LiGaHf<sub>2</sub>O<sub>6</sub> in No. 25 was studied in HSE06@PBE, where its calculated bandgap equals 3.08 eV.
FeS (iron monosulfide) in No. 129 was studied in PBEsol (remark: not the ground state; doubtful: it relaxed to a cell whose proportions differ from the given one's by over 8%), where its calculated bandgap equals 0.00 eV. As measured, FeS (P-62c) has a band gap of 0.1 eV (p-type).
Within HSE06@PBE, orthorhombic magnesium germanium nitride (under biaxial strain of +3% in the (100) plane) is found to have a calculated bandgap of 3.87 eV. Experimentally, MgGeN2 (Pna21) has a band gap of 4.28 eV (film, optical transmittance).
CaGe<sub>4</sub>S<sub>5</sub> in No. 139 was studied in PBEsol (remark: doubtful: the gap is so narrow that the bands may be crossed or inverted), where its calculated bandgap equals 0.13 eV.